Computed values

Crystal & Space group & lab value & Functional & Remark & Energy of formation [eV per atom] \\
\hline
α-alane (AlH$_3$) & - & formation enthalpy -11.4 kJ/mol, or -0.0295 eV per atom (by calorimetry) & RPA@r2SCAN & - & -0.09 \\
Zn$_3$S$_2$Se & R3m & - & PET-OMat-S (machine-learned potential) & - & -0.77 \\
KScSe$_2$ & R$\bar{3}$m & - & mBEEF & - & -1.80 \\
Ti$_2$NbMg & P4/mmm & - & WC & - & 0.08 \\
Li2HgSiS2Se2 & C2 & - & LDA & - & -0.84 \\
Zr$_3$Ru & Immm & - & HSE06 & - & -0.38 \\
KSnAlF$_6$ & P1 & - & PET-MAD-S 1.6+D3(BJ) (machine-learned potential) & doubtful & -3.26 \\
Sc4Pb3Ge & Cm & - & LDA & - & -0.59 \\
ordered Pb$_2$AsCl$_{0.5}$Br$_{0.5}$ & P2/m & - & r²SCAN & - & -0.58 \\
Ca$_2$ZnN$_2$ & C2/m & Ca2ZnN2 (I4/mmm): formation enthalpy -378.9 kJ/mol (powder, high-temperature oxide melt drop solution calorimetry) & r²SCAN & - & -0.77 \\
Be$_3$Zn$_2$Se$_5$ & R3m & - & MACE-MPA-0+D3(BJ) (machine-learned potential) & - & -0.70 \\
IrAgIn2 & Pmmm & - & PET-MAD-S 1.6 (machine-learned potential) & doubtful: it relaxed to a cell whose proportions differ from the given one's by over 8% & -0.07 \\
WRhCu$_2$ & P4/mmm & - & SG4 & - & 0.32 \\
Sc$_2$TeSeH$_2$ & P$\bar{6}$m2 & - & MS2 & doubtful: it includes the strain energy of another functional's geometry & -1.21 \\
Sn2GeSi & P3m1 & - & HSE06 & doubtful: it includes the strain energy of another functional's geometry & 0.14 \\
Cd4S3Se & I4/mmm & - & optB88-vdW & - & -0.67 \\